{"formula": "BaCaTaN3", "sg": "C2/c, monoclinic", "xc": "r2SCAN", "B0 [GPa]": 113}
{"formula": "MgSc5O8", "sg": "R-3m, rhombohedral", "xc": "r2SCAN", "300 K resistivity of 8-nm-wide square nanowires calculated with the r²SCAN functional [micro-ohm cm]": 109.3}
{"formula": "TiO2 (titanium dioxide)", "sg": "C2/m, monoclinic", "xc": "HSE06", "calculated minimum vertical gap between the valence and conduction bands [eV]": 4.67, "experiment": "TiO2 (anatase, I41/amd): smallest direct gap 3.98 eV (experiment quoted from earlier work)"}
{"formula": "BaMgPt2O6(001) surface", "sg": "C222_1, orthorhombic", "xc": "r2SCAN", "γ_surf [J m⁻²]": 0.88}
{"formula": "TaZn3", "sg": "Pm-3m", "case": "(110) surface", "xc": "r2SCAN", "WF [eV]": 4.19}
{"formula": "Ca3WO6 (tricalcium tungstate)", "sg": "P2_1/c, monoclinic", "xc": "r2SCANh", "calculated minimum vertical gap between the valence and conduction bands [eV]": 4.73, "bandgap calculated with spin–orbit coupling (SOC) [eV]": 4.44, "theoretical density [g/cm³]": 5.20, "formation energy with respect to competing phases [meV/atom]": 8, "experiment": "band gap 3.6 eV (powder, diffuse reflectance)"}
{"formula": "HfSnO3(0001) surface", "sg": "R-3, rhombohedral", "xc": "r2SCAN", "γ_surf [J m⁻²]": 0.03}
{"formula": "Sb3Se4", "sg": "C2/m, monoclinic", "xc": "r2SCAN+rVV10", "net magnetic moment μ [μB per atom]": 0.00}
{"formula": "NaAu2Tl", "sg": "Pmma, orthorhombic", "xc": "r2SCAN", "B0 [GPa]": 42}
{"formula": "CaMn4O5", "sg": "I4/m, tetragonal", "xc": "r2SCAN+U", "atomic volume [Å^3/atom]": 11.5}
{"formula": "MgTi2Ta2O10", "sg": "P4_2/mnm, tetragonal", "xc": "HSE06", "formation energy per atom [eV per atom]": -3.04}
{"formula": "Mg3W3Si4O10S6F2", "sg": "P1", "xc": "r2SCAN", "clamped-ion permittivity ε∞ computed with the r2SCAN functional": 5.31}